Computed values

compound  space group  case  functional  remark  result  observed
Y2TaNbSi2  P-4m2, No. 115  neutral Nb self-interstitial, 24-atom supercell  vdW-DF3-opt2  -  density of states within about 0.4 eV of the Fermi level 0.755 states/eV per atom  -
TaCu2  P6/mmm, No. 191  (11-20) slab, thickness t = 6.3 Å  HSE  -  calculated band gap 0.0 eV  -
Tl4SiS4  Cc  Hg substituting for Tl (site 1 of 4), 1 in 16  HSE  -  substitution energy 1.3 eV  -
Ba2HfS2Se2  I4/mmm, No. 139  -  r2SCAN+rVV10  -  mean electron mass 0.27 electron masses  -
Sc3AlO6  Cmc21, No. 36  Cl on the O site (site 2 of 4), 1 of 24 replaced  HSE  doubtful: it includes the strain energy of another functional's geometry  substitution energy 6.1 eV  -
MgPt3Ga3  R-3  (0001) surface, 11.5 Å film  HSE  doubtful  density of states within about 0.2 eV of the Fermi level 0.276 states/eV per atom  -
MgZr3Pd12  P4/mmm, No. 123  neutral Mg antisite on the Pd site (site 3 of 5), pure-element reservoirs, 32-atom supercell  GGA-PBEsol  -  defect formation energy 0.9 eV  -
RhPt2Al3  P4/mmm, No. 123  (110) slab, thickness t = 6.2 Å  GGA-PBEsol  -  density of states within about 0.2 eV of the Fermi level 0.447 states/eV per atom  -
Fe4Pt4Ni5  I4/m, No. 87  -  PET-OMat-S (machine-learned potential)  -  volume 13 Å³ per atom  -
SrPbTi2O6  C2/m, No. 12  neutral O vacancy (site 6 of 6), pure-element reservoirs, 40-atom supercell  r²SCAN  -  defect formation energy 4.4 eV  -
La3IrO7  Cmcm, No. 63  -  HSE  -  volume 14 Å³ per atom  -
RhNi2Zn3  P4/mmm  (101) surface, 8.3 Å film  r²SCAN  -  surface energy 2.2 J/m²  -
L10 CoPt  -  As on the Co site, 1 of 16 replaced  GGA-PBEsol  -  substitution energy 0.2 eV  -
Cr3Si-type Nb3Al  -  Zn on the Nb site, 1 of 24 replaced  HSE  -  substitution energy -0.3 eV  -
Mg4Pt2PdAu  R-3m, No. 166  -  HSE  -  calculated band gap 0.0 eV  -
Ag3ZnIn3  P63/mmc  (0001) surface, 11.1 Å film  HSE  -  density of states within about 0.2 eV of the Fermi level 0.354 states/eV per atom  -
LiSr3TaO6  R-3c, No. 167  Cd on the Li site, 1 of 4 replaced  HSEsol  -  calculated widest gap near the Fermi level 3.630 eV; calculated gap between filled and empty levels 0.810 eV; net spin moment of the cell 1 μB; largest spin moment on one atom 0.222 μB  -
ZnCuO2  P4/mmm, No. 123  -  LDA+U  -  density of states within about 0.4 eV of the Fermi level 0.373 states/eV per atom  -
HfPdSi  P-62m  (10-10) surface, 13.2 Å film  r²SCAN  -  surface energy 2.0 J/m²  -
LiYS2  R-3m, No. 166  -  WC  -  volume 20 Å³ per atom  -
Cd2SSe  Pmmn  (100) surface, 9.7 Å film  MS-PBEl  doubtful: it includes the strain energy of another functional's geometry  surface energy 0.5 J/m²  -
Hf2ZrNbS8  P3m1, No. 156  -  HSE06+D3(BJ)  -  density of states within about 0.4 eV of the Fermi level 0.174 states/eV per atom  -
SrGa6  P4/mmm, No. 123  -  HSEsol  -  density of states within about 0.4 eV of the Fermi level 0.257 states/eV per atom  -
Sn2SSe  R3m  neutral Sn vacancy (next to 3 S), 28-atom cell, from the pure elements  HSE  doubtful: it includes the strain energy of another functional's geometry  defect formation energy 0.7 eV  -
orthorhombic perovskite SrZrO3  Pnma, No. 62  -  GGA-PBEsol  -  volume 14 Å³ per atom  volume 13.79 Å³/atom (diffraction)
Rh5Al  -  (101) film, about 11 Å thick ({331} on the underlying cubic axes)  HSEsol  -  density of states within about 0.2 eV of the Fermi level 0.756 states/eV per atom  -
NbRh2Cu  P4/mmm, No. 123  neutral Cu vacancy, 32-atom supercell  r²SCAN  -  mean outward shift of the defect site's first shell of neighbours -0.029 Å; largest shift of a host atom 0.068 Å  -
NiSn6Bi  C2/m, No. 12  (110) slab, thickness t = 17.1 Å  LDA  -  work function 4.4 eV  -
HfNiGe2  Pmn21, No. 31  (100) slab, thickness t = 7.8 Å  PET-OMAD-S (machine-learned potential)  -  surface energy 1.4 J/m²  -
W4Mo5  I4/mmm, No. 139  Cr on the W site, 1 of 12 replaced  GGA-PBEsol  -  density of states within about 0.4 eV of the Fermi level 0.615 states/eV per atom  -
Mo2SeTe3  P2/m, No. 10  sheet, number of layers: 2  HSE  -  electron affinity 4.0 eV  -
InTaO3  C2/m, No. 12  (110) slab, thickness t = 12.5 Å  HSE  -  electron affinity 3.5 eV  -